{"compound": "scheelite SrWO4", "space_group": "I41/a", "expt.": "bulk modulus = 64 GPa", "method": "r2SCAN", "bulk modulus [GPa]": 73}
{"compound": "Zr9VO20", "space_group": "No. 1", "method": "r²SCAN+U", "bulk modulus [GPa]": 144}
{"compound": "Sr3Zn4Ga4", "space_group": "No. 71", "method": "r2SCAN", "bulk modulus [GPa]": 50}
{"compound": "Mg3Hg2Se5", "space_group": "I-4m2", "method": "r2SCAN", "bulk modulus [GPa]": 50}
{"compound": "CuZn2GaTe4", "space_group": "No. 121", "method": "r2SCAN", "bulk modulus [GPa]": 52}
{"compound": "Ti5VIr6", "space_group": "No. 71", "method": "r2SCAN", "bulk modulus [GPa]": 245}
{"compound": "LaAuAl", "space_group": "Pnma", "method": "r2SCAN", "bulk modulus [GPa]": 67}
{"compound": "Y3GeN2", "space_group": "P63/mmc", "method": "r²SCAN+rVV10", "bulk modulus [GPa]": 128}
{"compound": "stoiberite (Cu5V2O10)", "method": "r²SCAN+U", "bulk modulus [GPa]": 58}
{"compound": "SrBiFeTiO6", "space_group": "No. 146", "method": "r2SCAN", "bulk modulus [GPa]": 120}
{"compound": "rhombohedral arsenic(III) telluride", "expt.": "bulk modulus = 37 GPa (295 K, synchrotron powder XRD in a diamond anvil cell)", "method": "r²SCAN+D4", "bulk modulus [GPa]": 31}
{"compound": "Ti3TaC", "space_group": "C2/m", "method": "r2SCAN", "bulk modulus [GPa]": 163}
{"compound": "BiAl(BO3)2", "space_group": "No. 5", "method": "r2SCAN", "bulk modulus [GPa]": 29}
{"compound": "AgCu3Al4Te8", "space_group": "P1", "method": "r²SCAN+rVV10", "bulk modulus [GPa]": 57}
{"compound": "MoGeAs", "space_group": "No. 12", "method": "r2SCAN", "bulk modulus [GPa]": 146}
{"compound": "gallium monophosphide", "expt.": "bulk modulus = 87.5 GPa (zinc blende, single crystal, single-crystal XRD in diamond anvil cell)", "method": "r2SCAN", "bulk modulus [GPa]": 88}